Simulation summary

WC run on SrPb3Te4 (space group Pm-3m) finished: CBM effective mass = 0.13 m_0
GLLB-SC run on cristobalite-type BPO4, under biaxial strain of +1.5% in the (100) plane finished: calculated bandgap energy = 11.5 eV
PBEsol run on zinc-blende GaAs (space group F-43m), under biaxial strain of -4.5% in the (111) plane finished: bulk elastic modulus = 94 GPa [measured: unstrained GaAs (F-43m): bulk modulus 74.8 GPa]
PBE run on NaCl-type SrSe finished: calculated direct band gap = 2.734 eV [measured: smallest direct gap 4.47 eV (NaCl type, single crystal, 2 K, direct gap at X point)]